DFT results

Within DFT (PBE), a sheet of In2Sb4Se6Te3 is found to have an electron affinity χ of 4.87 eV.

a (11-20)-oriented ordered InP0.5As0.5 surface [P3m1, trigonal] (8.4 Å thick) was studied in HSE06@PBE, where its electron affinity χ equals 3.70 eV.

A sheet of InSbTeSe2 was studied in HSE06 hybrid DFT (remark: doubtful), where its electron affinity χ equals 4.84 eV.

A sheet of GeSSe [P3m1, trigonal] (number of layers: 3) was studied in r²SCAN+D3(BJ) (remark: doubtful: the smearing may have much effect on the result), where its electron affinity χ equals 6.25 eV.

A sheet of SSeSi [P3m1, trigonal] (number of layers: 2) was studied in DFT-LDA (remark: doubtful), where its electron affinity χ equals 5.44 eV.

a (11-20)-oriented CuIInP surface [R3m, rhombohedral] (10.3 Å thick) was studied in HSE06+D4, where its electron affinity χ equals 3.66 eV.

The (11-20) surface of NaSbTe2 [P3m1] (10.4 Å film) was studied in HSE06@PBE (remark: doubtful: the cells may differ in a second way, such as a distortion that only some of them made, so their differences needn't come from the stated change), where its electron affinity χ equals 4.16 eV.

Within HSE06@PBE, a sheet of Mo4Se5S3 [Cm] (2 layers) (remark: doubtful) is found to have an electron affinity χ of 3.51 eV.

a (100)-oriented AlCu3In2O6 surface [C2/m, monoclinic] (14.3 Å thick) was studied in DFT-LDA, where its electron affinity χ equals 6.02 eV.

A sheet of ordered In0.5Ga0.5Se0.5Te0.5 [R3m, rhombohedral] (number of layers: 2) was studied in revPBE+D3(BJ) (remark: doubtful), where its electron affinity χ equals 3.57 eV.

A sheet of BP [P6_3/mmc, hexagonal] (1 layer thick) was studied in r2SCAN meta-GGA, where its electron affinity χ equals 4.18 eV.

Within LAK, a (001)-oriented ordered Sc0.5Al0.5N surface [I4_1/amd, tetragonal] (8.4 Å thick) is found to have an electron affinity χ of 1.96 eV.

Within MS2, the (11-20) surface of wurtzite AlAs [P63mc] (8.1 Å film) is found to have an electron affinity χ of 3.78 eV. In the lab, AlAs (F-43m) shows an electron affinity of 3.5 eV (300 K).

Within TPSS, a (10-10)-oriented BaCl2 surface [P-62m, hexagonal] (20.8 Å thick) is found to have an electron affinity χ of 2.07 eV.

a (001)-oriented B1 OZn surface (8.5 Å thick) was studied in HSEsol, where its electron affinity χ equals 3.85 eV. Experiment gives OZn (P63mc) an electron affinity of 4.3 eV.

Within PBEsol+D3, the (0001) surface of β-Sn3N4 [P63/m] (6.9 Å film) is found to have an electron affinity χ of 5.50 eV.

a (11-20)-oriented Cd3S2Se surface [P3m1, trigonal] (8.5 Å thick) was studied in DFT (PBE), where its electron affinity χ equals 4.35 eV.

Within LAK, a (110)-oriented c-BN surface (6.4 Å thick) is found to have an electron affinity χ of 3.73 eV. Experiment gives BN (cubic, F-43m) an electron affinity of -0.3 eV.

a (010)-oriented AlAs6GaIn4 surface [Cm, monoclinic] (18.9 Å thick) was studied in HSEsol, where its electron affinity χ equals 4.10 eV.

The (100) surface of HfO2 [P42/nmc] (5.4 Å film) was studied in PBE0@PBE, where its electron affinity χ equals 1.42 eV. In the lab, HfO2 (phase not stated) shows an electron affinity of 2.7 eV.

A sheet of Janus PtSSe (1 layer thick) was studied in PBE+D3(BJ) (remark: doubtful), where its electron affinity χ equals 4.79 eV.

Within r²SCAN+rVV10, the (010) surface plane of sinoite (N2OSi2) (11.0 Å thick) is found to have an electron affinity χ of 3.13 eV.

A sheet of ordered Al0.5Ga0.5Cl3 [C2, monoclinic] (number of layers: 2) was studied in PBE+D3(BJ), where its electron affinity χ equals 3.98 eV.

Within DFT (PBEsol), the (11-20) surface of In2NP [R3m] (7.6 Å film) is found to have an electron affinity χ of 4.56 eV.

A sheet of Hf2S6Zr [C2/m, monoclinic] (number of layers: 2) was studied in HSE06@PBE, where its electron affinity χ equals 4.87 eV.

a (10-10)-oriented hexagonal CdSe surface (11.2 Å thick) was studied in DFT (PBEsol), where its electron affinity χ equals 4.54 eV. In experiments on CdSe (hexagonal, P63mc), the electron affinity is 4.95 eV.

a (100)-oriented LiP5 surface [Pna2_1, orthorhombic] (15.8 Å thick) was studied in DFT (PBEsol) (remark: doubtful: the cells may differ in a second way, such as a distortion that only some of them made, so their differences needn't come from the stated change), where its electron affinity χ equals 3.84 eV.

Within DFT (PBEsol), a (11-20)-oriented As2GaIn2Sb surface [P3m1, trigonal] (6.5 Å thick) is found to have an electron affinity χ of 4.59 eV.

The (11-20) surface of CuInSe2 [P3m1] (8.1 Å film) was studied in DFT (PBE), where its electron affinity χ equals 4.35 eV. Measurements on CuInSe2 (I-42d) find an electron affinity of 4.6 eV.

a (110)-oriented rock-salt PbSe surface [Fm-3m, cubic] (10.9 Å thick) was studied in DFT (PBE), where its electron affinity χ equals 4.33 eV. Experimentally, PbSe (Fm-3m) has an electron affinity of 4.2 eV.

a (110)-oriented zinc-blende SZn surface (5.8 Å thick) was studied in DFT-LDA, where its electron affinity χ equals 4.02 eV. As measured, it has an electron affinity of 3.8 eV ((110) face, photoemission ionisation energy minus band gap).

Within DFT (PBEsol), the (100) surface of theta-Al2O3 [C2/m] (5.8 Å film) is found to have an electron affinity χ of 2.94 eV. When Al2O3 (phase not stated) is measured, the electron affinity is 1.35 eV.